First-principles data

| Crystal | Space group | System | Theory | Remark | Result | experiment |
|---|---|---|---|---|---|---|
| Cd3SSeTe | Imm2 | (100) surface, 4.4 Å film | WC | doubtful: it includes the strain energy of another functional's geometry | surface energy 0.27 J m-2 | - |
| (11-20) Ag3 Al1 surface | #187 | 5.8 Å slab | r2SCAN | - | workfunction 4.09 eV | - |
| Co1 La2 N1 Ni1 | #123 | neutral nickel monovacancy (V_{Ni}), 30 atoms per supercell, pure elements as reference | HSE06 | doubtful: it includes the strain energy of another functional's geometry | formation enthalpy 0.13 eV | - |
| (110) Ir4 Ni1 Y5 surface | #123 | 7.1 Å slab | r2SCAN | - | surface energy 1.45 J m-2 | - |
| Au1 Cl2 Cs4 H1 | #10 | tellurium atom occupying a chlorine lattice site (Te_{Cl}) (site 1 of 2), 1 in every 8 substituted | r2SCAN+D4 | - | substitutional energy 3.38 eV | - |
| Cd1 F4 Ni1 | - | (010) surface slab, ~10 Å thick ({110} of the parent tetragonal lattice) | PBEsol | - | highest spin moment of any atom 1.671 Bohr magnetons | - |
| Hf4Sb2AsP | P-3m1 | - | SCAN | doubtful | average DOS within approximately ±0.4 eV of the Fermi level 0.246 states/eV per atom | - |
| Mn1 O4 W1 | #63 | - | optB88-vdW | not the ground state | highest spin moment of any atom 4.521 Bohr magnetons | Mn1 O4 W1 (P2/c): ordered moment = 4.6 μB (for Mn, at a low temperature, by neutron powder diffraction, on a polycrystal) |